| formula | space group | functional | remark | result | experiment |
|---|---|---|---|---|---|
| monoclinic Co2SbTe2Se | P21/c | DFT-r2SCAN | - | largest atomic moment 0.78 μB; magnetisation 0.10 T; size of the spin polarisation at Fermi level 99 %; lead of parallel spins over the best other order 14 meV per magnetic atom | - |
| orthorhombic La2NiBi | Pnma | r2SCAN+rVV10 | - | largest atomic moment 0.07 μB; magnetisation 0.00 T; size of the spin polarisation at Fermi level 0.00 % | - |
| orthorhombic Zr3MoSi4O16 | Pmm2 | DFT-r2SCAN | the magnetic order is undecided | largest atomic moment 1.20 μB; magnetisation 0.09 T; lead of parallel spins over the best other order -4 meV per magnetic atom | - |
| trigonal CsZr3CoP2Se2 | P3m1 | DFT-r2SCAN | the magnetic order is undecided | largest atomic moment 0.16 μB; magnetisation 0.00 T; size of the spin polarisation at Fermi level 0.00 %; lead of parallel spins over the best other order 0.0 meV per magnetic atom | - |
| hexagonal ZrVZn4 | P63mc | DFT-r2SCAN | - | largest atomic moment 2.48 μB; magnetisation 0.35 T; size of the spin polarisation at Fermi level 5 %; lead of parallel spins over the best other order 14 meV per magnetic atom | - |
| monoclinic CoGeSb | P21/c | DFT-r2SCAN | the magnetic order is undecided | largest atomic moment 0.62 μB; magnetisation 0.00 T; size of the spin polarisation at Fermi level 0.00 %; lead of parallel spins over the best other order -2 meV per magnetic atom | - |
| tetragonal Mn3TiN4 | P4/mmm | DFT-r2SCAN | the magnetic order is undecided | largest atomic moment 3.40 μB; magnetisation 0.00 T; size of the spin polarisation at Fermi level 0.00 %; lead of parallel spins over the best other order -69 meV per magnetic atom | - |
| orthorhombic La2TiN3 | Immm | DFT-r2SCAN | - | largest atomic moment 0.21 μB; magnetisation 0.00 T; lead of parallel spins over the best other order -17 meV per magnetic atom | - |
| trigonal Ti2CoNi2Ga | P-3m1 | DFT-r2SCAN | - | largest atomic moment 1.53 μB; magnetisation 0.00 T; size of the spin polarisation at Fermi level 0.00 %; lead of parallel spins over the best other order -33 meV per magnetic atom | - |
| hexagonal Nb2Co3Al | P63/mmc | DFT-r2SCAN | - | largest atomic moment 1.90 μB; magnetisation 0.93 T; size of the spin polarisation at Fermi level 20 %; lead of parallel spins over the best other order 27 meV per magnetic atom | - |
| Nb3Ag | Pm-3n | DFT-r2SCAN | the magnetic order is undecided | largest atomic moment 0.14 μB; magnetisation 0.12 T; size of the spin polarisation at Fermi level 11 %; lead of parallel spins over the best other order 3 meV per magnetic atom | - |
| monoclinic Ni35IrTe24 | Pm | DFT-r2SCAN | the magnetic order is undecided | largest atomic moment 0.06 μB; magnetisation 0.00 T; size of the spin polarisation at Fermi level 2 %; lead of parallel spins over the best other order 0.0 meV per magnetic atom | - |
| monoclinic Mn2Co2Al7 | C2/m | DFT-r2SCAN | - | largest atomic moment 2.65 μB; magnetisation 0.00 T; size of the spin polarisation at Fermi level 0.00 %; lead of parallel spins over the best other order -25 meV per magnetic atom | - |
| rhombohedral Y5Th3O13 | R-3 | BEEF-vdW | the magnetic order is undecided | largest atomic moment 0.05 μB; magnetisation 0.04 T; size of the spin polarisation at Fermi level 100 % | - |
| Rb3Sr5Ru4MoRe3O32 | P-4 | DFT-r2SCAN | - | largest atomic moment 0.81 μB; magnetisation 0.00 T; lead of parallel spins over the best other order -4 meV per magnetic atom | - |
| hexagonal KSr5Mn6O18 | P63/mcm | DFT-r2SCAN | - | largest atomic moment 2.32 μB; magnetisation 0.00 T; size of the spin polarisation at Fermi level 0.00 %; lead of parallel spins over the best other order -77 meV per magnetic atom | - |
| monoclinic TaPt2S4 | C2/m | r2SCAN+rVV10 | the magnetic order is undecided | largest atomic moment 0.98 μB; magnetisation 0.08 T; size of the spin polarisation at Fermi level 100 %; lead of parallel spins over the best other order 1 meV per magnetic atom | - |
| rhombohedral KInZr2Te4 | R-3m | DFT-r2SCAN | the magnetic order is undecided | largest atomic moment 0.38 μB; magnetisation 0.06 T; size of the spin polarisation at Fermi level 30 %; lead of parallel spins over the best other order 1.5 meV per magnetic atom | - |
| orthorhombic ZnPt2Ru3O12 | Cmm2 | DFT-r2SCAN | the magnetic order is undecided | largest atomic moment 1.04 μB; magnetisation 0.12 T; size of the spin polarisation at Fermi level 8 % | - |
| CuMoO4-III | P-1 | r2SCAN+U+rVV10 | - | largest atomic moment 0.72 μB; magnetisation 0.00 T; lead of parallel spins over the best other order -12 meV per magnetic atom | - |
| rhombohedral AgAl31O48 | R3 | DFT-r2SCAN | the magnetic order is undecided | largest atomic moment 0.77 μB; magnetisation 0.03 T; lead of parallel spins over the best other order 0.0 meV per magnetic atom | - |
| triclinic Cu(HSO4)2 | P-1 | r2SCAN+U+rVV10 | the magnetic order is undecided | largest atomic moment 0.78 μB; magnetisation 0.00 T; lead of parallel spins over the best other order 0.0 meV per magnetic atom | - |
| triclinic Gd2LuYSi2O10 | P-1 | DFT-r2SCAN | the magnetic order is undecided | largest atomic moment 6.86 μB; magnetisation 0.00 T; lead of parallel spins over the best other order -1 meV per magnetic atom | - |
| hexagonal Ba3Fe2TiO9 | P63mc | DFT-HSE06 | - | largest atomic moment 4.01 μB; magnetisation 0.00 T; lead of parallel spins over the best other order -2 meV per magnetic atom | - |
| tetragonal Fe3B | I-4 | DFT-r2SCAN | - | largest atomic moment 2.65 μB; magnetisation 2.15 T; size of the spin polarisation at Fermi level 33 %; lead of parallel spins over the best other order 127 meV per magnetic atom | saturation magnetisation = 1.61 T (tetragonal, 298 K) |
| PaCo2Si2 | I4/mmm | DFT-r2SCAN | - | largest atomic moment 0.92 μB; magnetisation 0.19 T; size of the spin polarisation at Fermi level 21 %; lead of parallel spins over the best other order 27 meV per magnetic atom | - |
| trigonal Ni7Si2 | P-31m | DFT-r2SCAN | - | largest atomic moment 1.03 μB; magnetisation 0.17 T; size of the spin polarisation at Fermi level 72 % | - |
| orthorhombic CoNi2B3 | Cmcm | DFT-r2SCAN | - | largest atomic moment 0.40 μB; magnetisation 0.00 T; size of the spin polarisation at Fermi level 0.00 %; lead of parallel spins over the best other order -4 meV per magnetic atom | - |
| monoclinic LiCu5Pt6O12 | P2/m | DFT-r2SCAN | - | largest atomic moment 0.58 μB; magnetisation 0.01 T; size of the spin polarisation at Fermi level 12 %; lead of parallel spins over the best other order -18 meV per magnetic atom | - |
| cubic Ni6PtSi | Fm-3m | DFT-r2SCAN | - | largest atomic moment 0.60 μB; magnetisation 0.46 T; size of the spin polarisation at Fermi level 30 %; lead of parallel spins over the best other order 33 meV per magnetic atom | - |
| monoclinic Cr3Te4 | C2/m | DFT-r2SCAN | - | largest atomic moment 3.57 μB; magnetisation 0.66 T; size of the spin polarisation at Fermi level 99 %; lead of parallel spins over the best other order 30 meV per magnetic atom | ordered moment = 2.68 μB (monoclinic, single crystal, for Cr, 3 K, field-dependent magnetization M(H)), saturation moment per atom = 0.986 μB (monoclinic) |
| trigonal Mn2O3 | P-31c | r2SCAN+U | - | largest atomic moment 4.04 μB; magnetisation 0.00 T; lead of parallel spins over the best other order -23.4 meV per magnetic atom | Mn2O3 (Pbca): ordered moment = 3.5 μB (for Mn, 2 K, neutron powder diffraction) |